Calculated properties

r²SCAN predicts that m-hafnium oxide has an ion-clamped dielectric constant of 4.54, a min ω_opt(Γ) of 112 cm-1, a highest Γ-point phonon frequency including LO–TO splitting of 804 cm-1 and a mean infrared-active phonon frequency of 302 cm-1. Experimentally, HfO2 (phase not stated) has an electronic permittivity of 4 (from refractive index squared).
HSEsol predicts that K2Hf3O6(O2) (C2/m) has a mean atomic volume of 17 A^3/atom.
r²SCAN+U predicts that LiAg3Ni2O6 (C2/m) has a K_0 of 150 GPa.
r²SCAN+rVV10 predicts that BiGa₃InNa₃KSb₁₅ (Pm, monoclinic) has an a-axis lattice thermal conductivity at 300 K (r2SCAN, phonon BTE) of 0.35 W/mK, a κ_L along b at 300 K (r2SCAN, phonon BTE) of 1.28 W/mK, a κ_L along c at 300 K (r2SCAN-BTE) of 0.37 W/mK, a thermal-conductivity-weighted median phonon mean free path at 300 K from r2SCAN BTE calculations of 10.0 nm, a Tr(κ_L)/3 of the isotopically pure material at 300 K (BTE, r2SCAN functional) of 0.67 W/mK and a four-phonon contribution to the total scattering rate of heat-carrying phonons at 300 K (BTE, r2SCAN) of 19.0 %.
r²SCANh predicts that AuCoO₂ (P6₃/mmc, hexagonal) has a mean atomic volume of 11 A^3/atom.
r²SCAN gives the (001) surface of Zn2AuInTe4 (I-42m) a surface formation energy of 0.4 J m-2.
r²SCAN+rVV10 predicts that ordered Cd₀.₂₅Zn₀.₇₅Sb₂O₄ (C2, monoclinic) has a K_0 of 42 GPa.
AMSET without the carriers' screening of phonons (r²SCAN's bands fitted to HSE06's, with spin-orbit coupling) predicts that half-Heusler FeTaSb (temperature: 900, bands: hse06, carriers: holes, doping: 19) has a μ_p at 900 K from AMSET of 13 cm²/(V s), a hole drift mobility along the second-best axis at T = 900 K from AMSET of 13 cm²/(V s), a polar optical phonon (POP) fraction of intrinsic hole scattering at 900 K of 93 %, a polar optical phonon scattering rate of holes in the pure crystal at 900 K of 116.0 per ps, a hole mobility at p = 10¹⁹ cm⁻³ and 900 K (AMSET) of 13 cm²/(V s) and a σ (p = 10¹⁹ cm⁻³, 900 K, AMSET) of 21 S/cm.
Boltzmann equation in r²SCAN gives WCrO₄ (C2/m, monoclinic) (temperature: 300) (remark: without scattering by spins) an average κ_L at 300 K (BTE, r2SCAN) of 34.87 W/mK, a r2SCAN phonon thermal conductivity κ_ph in the direction of poorest heat conduction at 300 K of 24.74 W/mK and a κ_ph anisotropy (most conductive over least conductive direction) at T = 300 K in r2SCAN of 2.
HSE gives FeCaN (P4₂/mmc, tetragonal) a theoretical band-gap energy of 0.0 eV.
r²SCAN predicts that AlTi₂C (P4/nmm, tetragonal) has a shear modulus of elasticity of 93 GPa and a tensile modulus of 231 GPa. As measured, AlTi2C (P63/mmc) has a shear modulus of 118.8 GPa (polycrystal, 298 K, resonant ultrasound spectroscopy) and a Young's modulus of 277 GPa (polycrystal, ultrasonic speeds of sound).
r²SCAN gives ordered Sc₀.₅Al₀.₅N (P3m1, trigonal) a K_0 of 186 GPa.
r²SCAN predicts that B1 platinum carbide has a theoretical band-gap energy of 0.0 eV.
r²SCAN gives fcc iridium a K_0 of 380 GPa. In experiments on it, the bulk modulus is 363 GPa.
GGA-PBEsol gives Li12Ca2La2Te3 (P4/nmm) a mean atomic volume of 25 A^3/atom.
r²SCAN, from the optical spectrum predicts that BaCd4Al2 (I4/mmm) has an intraband plasma frequency of 5.80 eV.
r²SCAN+rVV10 gives YTe₂ (Immm, orthorhombic) a shear modulus of elasticity of 24 GPa and a tensile modulus of 62 GPa.
r²SCAN+rVV10 gives the (0001) surface of TlLaS2 (R-3m) a surface formation energy of 0.3 J m-2.
Boltzmann equation in the hybrid HSE06, with Rb's mass set to 39 gives Mo₂VCa₂Rb₃O₁₂ (C2/c, monoclinic) (temperature: 300, mass of: Rb, mass: 39.0) a wave-like tunneling fraction of κ_L at 300 K from the HSE06 Boltzmann transport equation with one element's atomic mass altered of 57.33 %, a relative contribution of four-phonon processes to the scattering of heat-carrying modes at 300 K, from the HSE06 Boltzmann transport equation with the atomic mass of one element modified of 29.7 %, a phonon mean free path at 50% cumulative lattice thermal conductivity at 300 K (BTE, HSE06, one element's mass changed) of 12.0 nm, a κ_L along a at 300 K (HSE06 BTE, one element's mass changed) of 0.72 W/mK, a κ_ph,b (300 K, HSE06 BTE, modified mass for one atomic species) of 0.66 W/mK and a lattice thermal conductivity along the c axis at 300 K (BTE, HSE06) with the atomic mass of one element altered of 0.73 W/mK.
HSE predicts that chalcopyrite MgSiAs2 (I-42d) has a theoretical band-gap energy of 1.8 eV. Experimentally, it has an optical gap of 1.83 eV (at an unstated temperature).
r²SCAN gives AlMoSi (P3₁12, trigonal) a net magnetic moment μ of 0.0 μB/atom.
r²SCAN gives Al₃ErSrSiO₃N₄ (P6₃mc, hexagonal) a mass per unit volume of 4.89 g/cm^3 and a ΔE vs. competing phases of 48 meV/atom.
r²SCAN predicts that GaHf₂CN₅ (P-6m2, hexagonal) has a mean atomic volume of 12 A^3/atom.
ensemble Monte Carlo (on r²SCAN's valleys corrected by HSE06, with an input set by hand) gives CdI (R3m, rhombohedral) (bands: hse06, direction: fastest, kelvin: 300, field: 100, length: 50, screening: 0.0362) (remark: with an input chosen by hand) an electron ⟨v⟩ over the first 50 nm travelled at F = 100 kV/cm of 1.05 10⁷ cm/s and a MC-simulated electron mobility μ_n along the applied field of 370 cm²/(V s).
Boltzmann transport with scattering in proportion to the density of states (r²SCAN's bands fitted to HSE06's, with spin-orbit coupling) gives MgPb₄Se₅ (C2/m, monoclinic) (temperature: 600, bands: hse06, doping: 19) an n-type Seebeck coefficient S (10¹⁹ cm⁻³, 600 K, DOS-proportional scattering) of -219 μV K⁻¹ and a p-type Seebeck coefficient S (10¹⁹ cm⁻³, 600 K, DOS-proportional scattering) of 202 μV K⁻¹.
an optimally tuned hybrid (PBE-based, with a spin-orbit correction) gives ScAgO₂ (Pna2₁, orthorhombic) a theoretical E_g^dir − E_g (optimally tuned hybrid) of 0.28 eV.
r²SCAN gives the (310) surface of Ru₂SiS₄ (Fd-3m, cubic) a surface formation energy of 0.7 J m-2.
HSE gives HfCuTlTe₃ (P2₁/m, monoclinic) a theoretical band-gap energy of 0.7 eV.
r²SCAN+rVV10 predicts that KBF₄Xe₂ (I-4, tetragonal) (no spin) has a mean atomic volume of 33 A^3/atom.
the Bethe-Salpeter equation (on r²SCAN's bands) predicts that UNa₄O₅ (I4/m, tetragonal) has an E_b^BSE (lowest singlet exciton) of 2.015 eV, an energy of the first bright exciton relative to the lowest singlet exciton of 959 meV, an energy spacing from the lowest singlet exciton (S_1) to the first nondark one of 959 meV, a total oscillator strength density of the lowest-lying bright exciton of 0.37 per nm³, a polarization-maximized oscillator strength of the lowest bright excitonic transition of 0.6 per nm³ and an exciton singlet–triplet splitting of 514.2 meV.
HSE gives MoAsSe₂ (P3, trigonal) a theoretical minimum direct band gap of 1.17 eV.
r²SCAN gives Mg₃Pb₂Sr₂Tl₂Ge₄S₁₆ (I-42d, tetragonal) (temperature: 300) a maximum directional lattice thermal conductivity at 300 K from the Boltzmann transport equation with r2SCAN of 0.45 W/mK, a Tr(κ_L)/3 of the isotopically pure material at 300 K (BTE, r2SCAN functional) of 0.42 W/mK, a four-phonon contribution to the total scattering rate of heat-carrying phonons at 300 K (BTE, r2SCAN) of 26.2 %, a thermal-conductivity-weighted median phonon mean free path at 300 K from r2SCAN BTE calculations of 18.0 nm, an a-axis lattice thermal conductivity at 300 K (r2SCAN, phonon BTE) of 0.45 W/mK and a κ_L along b at 300 K (r2SCAN, phonon BTE) of 0.45 W/mK.